| formula | symmetry | observed | functional | atomic volume [Å^3/atom] |
|---|---|---|---|---|
| Hg$_{2}$Zn$_{5}$Cd$_{3}$S$_{2}$Te$_{8}$ | P1 | - | GAM | 32.3 |
| LaAlTa2O8 | P2 | - | HSE06 hybrid DFT | 12.1 |
| Ge6SiC | Cm | - | DFT (PBEsol) | 19.1 |
| B$_{2}$PSb | R3m | - | r2SCAN meta-GGA | 14.8 |
| Hf-Co-Zn compound Hf$_{4}$CoZn | P4/mmm | - | r2SCAN meta-GGA | 18.7 |
| Co-Pd-Pt-Ni compound Co$_{6}$PdPt$_{3}$Ni$_{6}$ | Fmm2 | - | r2SCAN meta-GGA | 12.0 |
| Pt$_{3}$Te$_{2}$ (platinum telluride) | R32 | - | DFT (PBEsol) | 20.8 |
| Ra$_{4}$TeSH$_{4}$ | Cmmm | - | vdW-DF2 | 29.5 |
| Au$_{6}$In$_{2}$Bi$_{3}$Sb (gold indium bismuth antimonide) | Pm | - | DFT (PBEsol) | 23.7 |
| LiAl3In2S4Se4 | P-4 | - | DFT (PBEsol) | 23.8 |
| Fe-Pt-Ni compound Fe$_{2}$Pt$_{2}$Ni$_{3}$ | C2/m | - | EAM (force field) | 11.7 |
| HfZrS$_{3}$Te | Pm | - | HSE06+D3 | 25.4 |
| Na$_{3}$CrSiCO$_{7}$ | P2$_{1}$/m | - | PET-OMat-S+D3(BJ) (machine-learned potential) | 11.6 |
| Sc$_{6}$AgTe$_{2}$ (scandium silver telluride) | P-62m | Sc6AgTe2 (Pnma): volume = 23.34 Å³/atom (diffraction) | PET-OMat-S (machine-learned potential) | 22.9 |
| K2Cd2STeSe | Cm | - | r2SCAN meta-GGA | 31.7 |
| Sr$_{2}$Zr$_{2}$Sb$_{2}$OF$_{2}$ | I4/mmm | - | r2SCAN meta-GGA | 21.5 |
| Y2CuZn4Ga3 | P-4m2 | - | r2SCAN meta-GGA | 17.6 |
| HgPbTe$_{2}$ (mercury lead telluride) | P4/mmm | - | PET-OMat-S (machine-learned potential) | 32.5 |
| Nb-Ir-Pb compound NbIrPb | F-43m | - | DFT-LDA | 20.2 |
| BaSr2Pd2 | Cmc21 | - | r²SCAN+D3(BJ)-ATM | 33.8 |
| Cd$_{3}$Zn$_{3}$Te$_{3}$SSe$_{2}$ | Cm | - | HSE06 hybrid DFT | 28.2 |
| Ag$_{2}$TeI$_{6}$ | R-3 | - | rVV10 | 36.0 |
| Ti4MoWP4 | P4/m | - | r2SCAN meta-GGA | 14.1 |
| Hf3SnSe8 | P2/m | - | HSE06+D3 | 26.1 |
| KCaP (potassium calcium phosphide) | P4/nmm | - | DFT (PBEsol) | 30.3 |
| CsRbCd$_{2}$As$_{2}$ (cesium rubidium cadmium arsenide) | P4mm | - | MACE-MPA-0 (machine-learned potential) | 33.0 |
| La-In-Sn compound La$_{6}$InSn$_{2}$ | P-62m | - | PET-OMat-S (machine-learned potential) | 34.0 |
| indium monophosphide (InP) | P4$_{2}$/mnm | InP (F-43m): volume = 25.41 Å³/atom (diffraction) | PET-OMat-S (machine-learned potential) | 27.9 |
| W-Ta-Nb compound WTa$_{4}$Nb$_{2}$ | Cm | - | r2SCAN meta-GGA | 17.7 |
| Na$_{10}$AsPO$_{8}$Te$_{2}$ | P-4m2 | - | DFT (PBEsol) | 19.5 |
| PdN$_{2}$O$_{6}$ | P2$_{1}$/c | - | r²SCAN+rVV10 | 11.7 |
| full-Heusler Ba$_{2}$AuSb | - | - | PBE0-1/3 | 35.4 |